crystal  space group  case  method  result  measured
BaMgIn3  I-4m2, no. 119  -  DFT-HSE06  atomic volume 29.6 Å³ per atom  -
L10 MnPd  -  +3% uniaxial strain along [001], other dimensions held  rSCAN  DOS near E_F (about ±0.4 eV) 0.344 states/eV per atom; maximum atom-resolved spin moment 4.154 μ_B  unstrained MnPd (CuAuI type, P4/mmm): ordered moment 4.4 μB (for Mn, 298 K, neutron diffraction)
trilithium nitride (Li3N)  Pm-3m, no. 221  -2% uniaxial strain along [001]  DFT-PBEsol  atomic volume 14.0 Å³ per atom  unstrained Li3N (P6/mmm): volume 11.36 Å³/atom (diffraction)
Mg2Cd2TeS3  Pm  -  DFT-HSE06  hole effective mass m_h* harmonically averaged over directions 0.392 m_e  -
HgZnTe2  P-4m2, no. 115  +1.5% biaxial strain in the (001) plane  evGW@r2SCAN  calculated band-gap energy 0.95 eV  -
L10 titanium monoaluminide  -  +3.6% shear strain between [001] and [110]  WC  DOS near E_F (about ±0.2 eV) 0.914 states/eV per atom; mean magnitude of the group velocity on the Fermi surface 3.640 10⁵ m/s; strain energy per atom 7.628 meV per atom; τ 4.297 GPa  -
Si5C  I-4m2, no. 119  at 10 GPa  DFT-r2SCAN  atomic volume 15.3 Å³ per atom  -
In5GaAs2Sb4  P3m1, no. 156  -  vdW-DF-cx  atomic volume 31.9 Å³ per atom  -